monoclinic Mn₂Ge₃O₈ in No. 12 by r²SCAN+U -> average volume per atom 10.7 A^3/atom
rhombohedral Sn₂PSe in No. 166 by r2SCAN -> average volume per atom 24.0 A^3/atom
rhombohedral BiScSe₃ in No. 160 by vdW-DF-cx -> average volume per atom 25.8 A^3/atom
orthorhombic Li₄B₃C₅ in No. 25 by PBEsol -> average volume per atom 7.3 A^3/atom
Li2NiAl4 in Cmcm by r2SCAN -> average volume per atom 15.2 A^3/atom
triclinic CaZn₂Ti₂Ta₂O₁₂ in No. 2 by HSE06 -> average volume per atom 12.2 A^3/atom
cubic ReFe₃Si₄ in No. 229 by r2SCAN -> average volume per atom 11.1 A^3/atom
Mo2CS2 in R-3m by r²SCAN+rVV10 -> average volume per atom 14.6 A^3/atom
rhombohedral Rb₇Na₃Er₄(IO₃)F₂₁ in No. 160 by r²SCAN+rVV10 -> average volume per atom 16.9 A^3/atom
tetragonal Zr₃N₁₂Te₄ in No. 125, ISPIN = 1 by r2SCAN -> average volume per atom 13.9 A^3/atom
monoclinic NiV₂O₆ in No. 15 by r²SCAN+U -> average volume per atom 13.1 A^3/atom [experiment: NiV2O6 (P-1): volume = 10.88 Å³/atom (diffraction)]
cubic RuRh₃Be₁₆Al₄ in No. 215 by r2SCAN -> average volume per atom 9.4 A^3/atom